Simulation summary

hexagonal B2 Co3 Lu1 (P6/mmm) | r2SCAN+D4 | lattice constant a: 4.954 Å | lattice constant c: 2.922 Å [expt.: a = 4.959, c = 3.035 Å (diffraction)]
orthorhombic Ba1 F4 Mg1 (Cmc2₁) | LDA (remark: of the electrons alone, at long wavelengths) | refractive index: 1.55 | birefringence: 0.0294 [expt.: refractive index = 1.4436 (single crystal, at 1064.2 nm, least principal value, 298 K)]
CsCl-type CsBr | r2SCAN+D3 | static dielectric constant: 6.7 [expt.: static permittivity = 6.67]
211 MAX phase Nb₂AlC | LDA (remark: the same as without the splitting, since it is a metal in LDA) | highest phonon at Γ with LO-TO splitting: 663 cm⁻¹